C6H6O5S (P21/c): calculated and measured properties

### Volume
| source | value | notes |
|---|---|---|
| r²SCAN+rVV10 | 10.3 Å³/atom | calculated |
| measured | 10.99 Å³/atom | 294 K, diffraction |